Formula	Symmetry	System	Theory	Remark	Calculated E_g^dir [eV]	lab value
Mg4CuGaO6	P2/m	-	DFT-HSE06	-	2.312	-
Sr-åkermanite (Sr2MgSi2O7)	P-421m	-	HSE03	-	6.341	-
ordered Hf₀.₅Zr₀.₅O₂	Pmmn, orthorhombic	-0.5% strain applied along the [100] axis	AM05	-	4.144	-
Ga₄PN₃	P4̄3m, cubic	pressure: 10 GPa	r2SCANh	-	0.706	-
K₃As₅O₉	P31m, trigonal	-	HSE06@PBE	-	4.146	-
BaCO3	C2/m	-	SCAN	-	4.848	-
SrBaZr2O6	Pmm2	-	HSE06@PBE	-	5.446	-
InGaSSe	P3m1, trigonal	-	r2SCAN+rVV10	-	1.077	-
ordered W₀.₂₅Mo₀.₇₅O₃	Pm, monoclinic	+1.5% biaxial (001) strain at constant perpendicular cell length	rVV10	-	2.489	-
ordered Hf₀.₇₅Zr₀.₂₅O₂	P1, triclinic	-	HSE06@PBE	-	6.378	-
zinc-blende cadmium(II) telluride	-	-	revPBE	-	0.777	band gap 1.5 eV (sphalerite, at Γ)
W3MoO12	Pmm2	-3% uniaxial strain along [001]	HSE06@PBE	-	2.006	-
CuAu-type In₀.₅Ga₀.₅P	-	-	DFT-r2SCAN	-	1.359	In0.5Ga0.5P (alloy, F-43m): band gap 1.9 eV (295 K)
Ge2STe	Pm	+0.8% biaxial strain in the (001) plane	DFT-r2SCAN	doubtful	0.301	-
NaBiHfTiO₆	F4̄3m, cubic	-	AM05	-	1.304	-
calcium titanium trioxide	Pm3̄m, cubic	lattice parameters set to SrTiO₃ values	GW (G0W0@LDA)	-	3.852	unstrained CaTiO3 (orthorhombic perovskite, Pnma): smallest direct gap 3.5 eV (Gamma-Gamma, approximate)